Computed values

r²SCAN predicts that LaCo<sub>2</sub>Ge<sub>2</sub> (I4/mmm, no. 139) has a maximum magnetic moment on an individual atom of 1.15 Bohr magnetons, a volume magnetization μ<sub>0M</sub> of 0.00 T, a magnitude of the spin polarisation of the Fermi-level density of states of 0.0 % and an energy gain of the FM state over the most stable alternative spin configuration of -25 meV per magnetic atom.
r²SCAN linear response gives Cr3TiO6 (P1) (transition: Curie) a T<sub>C</sub>^MFA (linear response) of 346 K.
r²SCAN gives K2PdTeO5 (Imma) a bulk modulus B of 94 GPa.
PBE gives strontium monofluoride (Fm-3m, no. 225) a crystal density of 3.95 g cm⁻³, an energy relative to competing phases of 602 meV per atom, a crystal binding energy relative to isolated atoms of 3.73 eV atom⁻¹ and an electronic density of states at the Fermi level N(E<sub>F</sub>) of 0.89 per eV per atom.
PBE predicts that Fe<sub>5</sub>Sc<sub>3</sub>O<sub>12</sub> (P1, no. 1) has a crystal density of 4.61 g cm⁻³, an energy relative to competing phases of 86 meV per atom and a crystal binding energy relative to isolated atoms of 5.76 eV atom⁻¹.
PBE predicts that Y<sub>2</sub>Fe<sub>2</sub>Ni<sub>15</sub> (R-3m, no. 166) has a maximum magnetic moment on an individual atom of 2.71 Bohr magnetons, a volume magnetization μ<sub>0M</sub> of 0.57 T, a magnitude of the spin polarisation of the Fermi-level density of states of 64 % and an energy gain of the FM state over the most stable alternative spin configuration of 36 meV per magnetic atom.
PBE gives La<sub>2</sub>Pt<sub>3</sub>Bi (R-3m, no. 166) a magnetic moment per atom of 0.0 Bohr magnetons per atom.
PBEsol against the same mixture predicts that KBaNbO<sub>4</sub> (C2/m, no. 12) (compare: mixture) has a formation energy with respect to competing phases (PBEsol) of 27 meV per atom.
r²SCAN predicts that RbMnFeS<sub>3</sub> (Pnna, no. 52) has an E<sub>f</sub> of -1.0 eV atom⁻¹.
r²SCAN+rVV10 gives He<sub>2</sub>NiO<sub>2</sub> (R-3m, no. 166) a magnetic moment per atom of 0.0 Bohr magnetons per atom.
PBE gives magnesium silicide (P-62m, no. 189) a mean atomic volume of 20 Å³/atom. When Mg2Si (Fm-3m) is measured, the volume is 21.34 Å³/atom (diffraction).
r²SCAN+U predicts that Cs<sub>2</sub>MgMnF<sub>6</sub> (P4/mmm, no. 123) has a theoretical smallest direct band-gap energy E<sub>g</sub>,dir of 5.67 eV.
r²SCAN gives In<sub>2</sub>Ti<sub>3</sub>TeO<sub>12</sub> (P1, no. 1) a crystal density of 5.66 g cm⁻³ and a crystal binding energy relative to isolated atoms of 5.47 eV atom⁻¹.
PBE predicts that ScBC<sub>3</sub> (Pbam, no. 55) has a mean atomic volume of 9 Å³/atom.
r²SCAN+rVV10 gives IrTeI (F-43m, no. 216) a magnetic moment per atom of 0.0 Bohr magnetons per atom.
r²SCAN predicts that the (111) facet of HfNbOs<sub>2</sub> (Fm-3m, no. 225) has a surface energy per unit area of 2.5 J m⁻².
r²SCAN gives NbMo<sub>2</sub>B<sub>6</sub> (P6/mmm, no. 191) a mean atomic volume of 9 Å³/atom.
PBE predicts that BaAuP (I4<sub>1</sub>md, no. 109) has a crystal density of 7.80 g cm⁻³, an energy relative to competing phases of 35 meV per atom, a crystal binding energy relative to isolated atoms of 3.69 eV atom⁻¹ and an electronic density of states at the Fermi level N(E<sub>F</sub>) of 0.02 per eV per atom.
r²SCAN predicts that Ti<sub>2</sub>Co<sub>3</sub>Al (P6<sub>3</sub>/mmc, no. 194) has a magnetic moment per atom of 0.3 Bohr magnetons per atom.
r²SCAN+U gives NiFe2O4 (Ima2) a crystal density of 5.16 g cm⁻³ and an energy relative to competing phases of 121 meV per atom. Measurements on NiFe2O4 (spinel, Fd-3m) find a density of 5.38 g/cm³ (X-ray density).
r²SCAN predicts that YSeF (Pnma) has a mean atomic volume of 22 Å³/atom. Measurements on it find a volume of 21.28 Å³/atom (diffraction).
r²SCAN predicts that MoSi2-type Zr<sub>2</sub>Pd (I4/mmm, no. 139) has an E<sub>f</sub> of -0.5 eV atom⁻¹.
an independent-particle absorption spectrum (r²SCAN, shifted to HSE06's gap) gives Lu<sub>2</sub>MgTiO<sub>6</sub> (P2<sub>1</sub>/c, no. 14) (gap: HSE06, wavelength: 589, thickness: 500) a theoretical absorption onset offset E<sub>onset</sub> − E<sub>g</sub> of 0.18 eV, a polarization anisotropy of the absorption onset of 0.07 eV, an α at λ = 589 nm of 0.00 per μm, a theoretical maximum solar cell efficiency for a film 500 nm thick of 0.0 %, a refractive index at 589 nm of 2.12 and a birefringence at a wavelength of 589 nm of 0.048.
PBE gives LiBe<sub>2</sub>GaS<sub>4</sub> (Pc, no. 7) a magnetic moment per atom of 0.0 Bohr magnetons per atom.
r²SCANh gives BaMg<sub>2</sub>Bi<sub>2</sub> (P-3m1, no. 164) a mean atomic volume of 34 Å³/atom. As measured, BaMg2Bi2 (P-3m1) has a volume of 33.63 Å³/atom (diffraction).
r²SCAN+U predicts that Ag2Mn3O8 (C2/m) has a maximum magnetic moment on an individual atom of 2.71 Bohr magnetons, a volume magnetization μ<sub>0M</sub> of 0.56 T, a magnitude of the spin polarisation of the Fermi-level density of states of 100 % and an energy gain of the FM state over the most stable alternative spin configuration of 44 meV per magnetic atom.
r²SCAN+U gives LiNiRuO4 (C2) a crystal density of 5.27 g cm⁻³.
r²SCAN+U gives Ba<sub>2</sub>Co<sub>2</sub>O<sub>5</sub> (Amm2, no. 38) a mean atomic volume of 15 Å³/atom.
r²SCAN gives Na3MgNbO5 (C2/m) an E<sub>f</sub> of -2.5 eV atom⁻¹.
r²SCAN gives La<sub>2</sub>Al<sub>3</sub>I<sub>12</sub>Br<sub>3</sub> (R-3c, no. 167) a magnetic moment per atom of 0.0 Bohr magnetons per atom.
r²SCAN+U gives CrOCl<sub>2</sub> (Immm, no. 71) a mean atomic volume of 19 Å³/atom.
a Pourbaix diagram (r²SCAN, with tabulated energies of ions and oxides) gives Sc<sub>4</sub>Rh<sub>7</sub>Si<sub>6</sub> (Im-3m, no. 229) (pH: 1) a Pourbaix decomposition energy at pH 1 and 0.8 V of 3.70 eV atom⁻¹, an atomic fraction lost to dissolution or gas evolution at pH 1 and 0.8 V (excluding O and H) of 59 % and a volume ratio of oxygen-containing solid products to the parent phase at pH 1 and 0.8 V of 0.9.